Mg2ZnO3 (Immm), (010) biaxial strain, ε = -0.8% | PBE0@PBE | calculated direct gap Eg,dir: 6.044 eV
K4PbO4 (P-1), at 1 gigapascals | HSE06@PBE | calculated direct gap Eg,dir: 3.312 eV
Na3As (Fm-3m), -1.5% strain applied along the [110] axis | HSE06@PBE | calculated direct gap Eg,dir: 0.858 eV
BaZnSe2 (P3m1), at 0.5 gigapascals | r²SCAN+rVV10 | calculated direct gap Eg,dir: 1.366 eV
ordered Ga0.5Al0.5N (P3m1) | r²SCAN | calculated direct gap Eg,dir: 3.395 eV
HAlO2, sheet | GGA-PBEsol | calculated direct gap Eg,dir: 4.334 eV
MoSSe (P-6m2), -1% strain applied along the [0001] axis | LDA | calculated direct gap Eg,dir: 0.968 eV
MgCdSn2O6 (R3), -1.5% biaxial strain in the (11-20) plane | GGA-PBEsol | calculated direct gap Eg,dir: 1.591 eV
WSe2, two-dimensional (2D) nanosheet, in the unit cell of WS2 | PBE0@PBE | calculated direct gap Eg,dir: 3.431 eV
SiSe2 (I-42d), in the unit cell of SiS2 | GGA-PBEsol | calculated direct gap Eg,dir: 1.268 eV
NaPF6 (R-3) | GGA-PBEsol | calculated direct gap Eg,dir: 7.447 eV
K2AgGaCl6 (Fm-3m), (111) biaxial strain, ε = -0.5% | HSE06@PBE | calculated direct gap Eg,dir: 2.041 eV
LiBiS2 (R-3m) | GGA-PBE | calculated direct gap Eg,dir: 1.392 eV
4H-SnS2 | GW (G0W0@PBE) | calculated direct gap Eg,dir: 2.239 eV [experiment: SnS2 (P-3m1): smallest direct gap 2.88 eV (optical measurement)]
GaAl3B2N6 (P3m1) | GGA-PBEsol | calculated direct gap Eg,dir: 3.431 eV
GeO2 (P6422) | LDA | calculated direct gap Eg,dir: 3.372 eV [experiment: GeO2 (rutile, P42/mnm): band gap 4.68 eV]
WS2, sheet | HSE06 | calculated direct gap Eg,dir: 2.523 eV
Hf2TiSiO8 (I-4m2) | B3LYP | calculated direct gap Eg,dir: 5.726 eV
PbCl2 (Fm-3m), +3% uniaxial strain along [110] | HSE06 | calculated direct gap Eg,dir: 5.161 eV [experiment: unstrained PbCl2 (orthorhombic, Pnma): band gap 4.88 eV (298 K)]
Cu2O (Pn-3m) | HSE06+D3(BJ) | calculated direct gap Eg,dir: 1.956 eV [experiment: band gap 2.1 eV (cuprite)]
6H-SiC (P63mc), P63mc (form 2) before relaxation | HSE06 | calculated direct gap Eg,dir: 4.171 eV [experiment: SiC (cubic, F-43m): smallest direct gap 6.0 eV (300 K)]
ordered Si0.5Ge0.5O2 (I41md), +2% [001] uniaxial strain, lateral dimensions fixed | HSE06@PBE | calculated direct gap Eg,dir: 4.612 eV
HgZn3Se2Te2 (Pmm2), +0.5% uniaxial strain along [100] | PBE0@PBE | calculated direct gap Eg,dir: 1.929 eV
CsKH6PbO6 (R3) | HSE06@PBE | calculated direct gap Eg,dir: 3.840 eV